O'3-sodium nickel oxide
functional: PBE+U
unit-cell edge length a: 5.460 angstrom
cell length b: 2.910 angstrom
lattice parameter c: 5.670 angstrom
unit cell parameter beta: 111.26 °
experiment: a = 5.321, b = 2.844, c = 5.582 Å (powder diffraction, on the paper's own axes)

chalcopyrite zinc tin arsenide
functional: hybrid DFT (HSE06)
shear modulus (isotropic average): 35.5 GPa
orientation-averaged Young's modulus: 89.2 GPa
ν_iso: 0.256
second-order elastic constant C11: 92.0 GPa
second-order elastic constant C12: 45.0 GPa
second-order elastic constant C13: 45.1 GPa
experiment: Young's modulus = 98 GPa

FeSi-type manganese monosilicide
functional: MS2
net magnetic moment μ: 0.5 μB per atom
experiment: saturation moment per atom = 0.2 μB (below Curie temperature)

hexagonal cadmium selenide
functional: PET-OMat, harmonic, on a structure that the potential relaxed and DFT didn't
remark: without LO-TO splitting
top zone-centre optical mode: 174 cm⁻¹